Crystal, Space group, Case, Method, Calculated band gap [eV], lab value
monoclinic gallium chromium rhodium oxide (GaCr2RhO6), #15, -, DFT-HSE06, 3.6, -
MgAl3B3O10, P-1, -, DFT-r2SCAN, 7.3, -
rhombohedral ordered Sc0.8In0.2N, #166, -, DFT-HSE06, 1.5, -
orthorhombic bismuth magnesium oxide (Bi2MgO6), #60, -, DFT-HSE06, 0.7, "Bi2MgO6 (P42/mnm): optical gap 1.8 eV (at an unstated temperature, on a degenerate n-type polycrystal)"
rhombohedral Sr6Yb2As2Te5, #166, -, r2SCAN+rVV10, 0.1, -
orthorhombic Y2AsN, #62, -, DFT-HSE06, 0.6, -
monoclinic silver beryllium aluminum telluride (AgBeAlTe3), #4, -, DFT-HSE06, 2.5, -
LaScO3, R3c, -, DFT-HSE06, 6.0, LaScO3 (Pnma): band gap 6.0 eV (onset of optical conductivity)
tetragonal BaSi2Se5, #122, -, DFT-r2SCAN, 2.5, -
cubic calcium iridium silicide (CaIrSi), #198, -, DFT-r2SCAN, 0.0, -
orthorhombic RaAg2SiSe4, #23, -, r2SCAN+rVV10, 0.8, -
tetragonal Gd3Mg2AlSi2O12, #142, -, DFT-HSE06, 5.3, -
Ca12Al14O33, P1, -, DFT-HSE06, 4.3, "Ca12Al14O33 (C12A7 cage structure, I-43d): optical gap 5.0 eV (approximate value)"
SrCaBN2Cl, Pnma, -, DFT-HSE06, 4.2, -
orthorhombic scandium sulfide (Sc2S3), #62, -, DFT-r2SCAN, 0.6, Sc2S3 (Fddd): band gap 2.78 eV
trigonal CaMg2SbI3, #164, -, G0W0 with spin-orbit coupling, 2.2, -
trigonal GeS, #159, -, optB86b-vdW, 0.4, GeS (Pnma): band gap 1.8 eV (300 K)
triclinic yttrium molybdenum oxide (YMo3O6), #2, -, DFT-r2SCAN, 0.0, -
tetragonal copper zinc sulfide (CuZnS2), #122, -, DFT-r2SCAN, 0.0, -
monoclinic lithium magnesium hafnium nitride (Li2MgHf2N4), #6, -, DFT-HSE06, 2.9, -
monoclinic Li3SrCaPN4, #4, -, DFT-HSE06, 3.7, -
monoclinic BaCaCdGa2GeO8, #7, start: r²SCAN, GW (G0W0@r2SCAN), 5.0, -
rhombohedral barium lead sulfide (BaPbS2), #166, -, r2SCAN+rVV10, 2.2, -
trigonal Ti3C2N, #164, -, DFT-r2SCAN, 0.0, -
triclinic C6H8O2N2S, #2, -, r2SCAN+rVV10, 2.8, -
cubic rubidium molybdenum oxide (Rb2MoO4), #227, -, DFT-HSE06, 6.1, -
hexagonal beryllium molybdenum nitride (BeMoN2), #186, -, DFT-HSE06, 1.7, -
monoclinic VRu3 intermetallic, #11, -, DFT-r2SCAN, 0.0, -
orthorhombic ordered HgSe0.25S0.75, #31, -, DFT-HSE06, 0.3, -
rhombohedral Cs4TlPb2SbF12, #148, -, DFT-HSE06, 4.4, -
rhombohedral Cs2Ni15Ir3In16Sb4, #160, -, r2SCAN+rVV10, 0.0, -
trigonal SiO2, #152, -, DFT-HSE06, 7.9, "band gap 9.0 eV (quartz, approximate)"